MGGAC run on 3R-CuAlO2 finished: calculated VBM–CBM gap = 2.3 eV
sX-LDA run on SnZrSSe3 (space group P3m1, trigonal) finished: calculated Eg^dir = 1.584 eV
r2SCAN run on ZrNbAl6 (space group C2/m, monoclinic) finished: density of states N(E) averaged over approximately EF ± 0.2 eV = 0.271 states/eV per atom
r2SCAN run on Sc4PdAu3Ag4 (space group Imm2, orthorhombic) finished: heat of formation = -0.6 eV atom⁻¹
SevenNet-0 (machine-learned potential) run on ordered PbSe0.8Te0.2 (space group C2/m, monoclinic) finished: minimum optical phonon frequency ω_min at the Γ point (imaginary modes negative) = 31.61 cm-1
TPSS run on ordered Ba0.5Sr0.5CaSi (space group Pmn21, orthorhombic) (remark: doubtful: it includes the strain energy of another functional's geometry) finished: heat of formation = -0.5 eV atom⁻¹
PET-OMAD-S (machine-learned potential) run on Sc3As2S (space group P-3m1) finished: bulk modulus B = 89 GPa
HSE06 run on Pb4MgS5 (space group R-3m, rhombohedral), P = 0.5 GPa finished: lattice parameter a = 4.089 Å, unit-cell parameter c = 50.80 Å, ρ = 6.862 g/cm³, ⟨dNN⟩ = 2.880 Å, shortest bond length from Mg to its first coordination sphere = 2.720 Å, maximum distance from Mg to its first-shell neighbors = 2.720 Å
r2SCAN+SOC run on Au4In2SnBi3Sb2 (space group I-42m, tetragonal) finished: density of states N(E) averaged over approximately EF ± 0.4 eV = 0.402 states/eV per atom, energy of mixing ΔE_mix (reference states: Au2InSn2Sb and Au2InBi2Sb, both in space group P-4m2) = -5.326 meV per atom
r2SCAN run on ordered Hf0.5Zr0.5O2 (space group I-4m2, tetragonal), P = 10 GPa finished: relative volume change = -4.694 %
PBEsol run on In7P4As2Sb (space group R3m, rhombohedral) finished: heat of formation = -0.2 eV atom⁻¹
HSE06 run on Cu2TiSe3 (space group C2/m, monoclinic), cell parameters taken from Cu2HfSe3 finished: calculated VBM–CBM gap = 1.0 eV
HISS run on Cd3HgS4 (space group Amm2) finished: calculated Eg^dir = 2.015 eV
r2SCAN+rVV10 run on InMoO4F (space group C2/m, monoclinic), uniaxial strain ∥ [001]: +3% (remark: doubtful: it relaxed to a cell whose proportions differ from the given one's by over 8%) finished: mean atomic volume = 16 Å³ per atom
r2SCAN run on La2AsTe (space group P4/mmm), on the lattice of La2AsSe (remark: without LO-TO splitting) finished: highest phonon wavenumber at q = 0 (without LO–TO splitting) = 204 cm-1
PBEsol run on Na2InAsI6 (space group R3, rhombohedral) (remark: doubtful) finished: εs = 28
HSE12s run on Nb2W3Ta4 (space group P-3m1) finished: density of states N(E) averaged over approximately EF ± 0.2 eV = 0.802 states/eV per atom
r2SCAN run on Mg3ZnO4 (space group Pmmm), -3% uniaxial strain along [010] finished: energy relative to the unstrained structure = 7.403 meV per atom, uniaxial stress σ (positive in tension) = -8.641 GPa
PET-MAD-S 1.6 (machine-learned potential) run on Zr2P2S (space group I4/mmm, tetragonal) finished: heat of formation = -1.1 eV atom⁻¹
r2SCAN run on MgZn2F6 (space group P-31m) finished: mean atomic volume = 11 Å³ per atom
r2SCAN+D4 run on Bi2Sb4O8Te (space group P-1, triclinic) finished: mean atomic volume = 20 Å³ per atom
GAM run on Al5N2P3 (space group R3m, rhombohedral) finished: effective mass of electrons = 0.21 mₑ
MGGAC run on SrAuGa2Sn (space group Imm2, orthorhombic) finished: density of states N(E) averaged over approximately EF ± 0.2 eV = 0.267 states/eV per atom
optB88-vdW run on Ta3MoW4 (space group P4/mmm, tetragonal) (remark: doubtful: it includes the strain energy of another functional's geometry) finished: heat of formation = -0.1 eV atom⁻¹
HSE06 run on Fe7Pd (space group Im-3m) finished: density of states N(E) averaged over approximately EF ± 0.2 eV = 0.506 states/eV per atom, degree of spin polarisation around EF = -58.50 %, maximum spin magnetic moment on a single atom = 3.163 μB
HSE06 run on MgSc2Zr (space group P4/mmm, tetragonal) finished: θD from the mean sound velocity = 374.1 K
PBEsol run on BaTiF6 (space group R-3m, rhombohedral) finished: heat of formation = -3.7 eV atom⁻¹
PET-OMat-S (machine-learned potential) run on ordered In0.6Al0.4P0.4Sb0.6 (space group R3m, rhombohedral), uniaxial strain ∥ [1-100]: -1.5% finished: mean atomic volume = 29 Å³ per atom
r2SCAN run on BaZnGa2Al (space group I-4m2, tetragonal), ε = +2% along [001], all other strain components zero finished: minimum optical phonon frequency ω_min at the Γ point (imaginary modes negative) = 74.47 cm-1
HSE06 run on chalcopyrite ZnSnAs2, (001)-plane biaxial strain: -1% finished: calculated VBM–CBM gap = 0.7 eV [observed: unstrained ZnSnAs2 (chalcopyrite, I-42d): band gap 0.73 eV (300 K)]
PET-MAD-S 1.6 (machine-learned potential) run on LaAlSn2 (space group P-3m1) finished: minimum optical phonon frequency ω_min at the Γ point (imaginary modes negative) = 40.82 cm-1
r2SCAN run on ThNF (space group R-3m, rhombohedral), (0001)-plane biaxial strain: +2.25% finished: calculated Eg^dir = 2.613 eV [observed: unstrained ThNF (R-3m): band gap 3.0 eV (approximate experimental value)]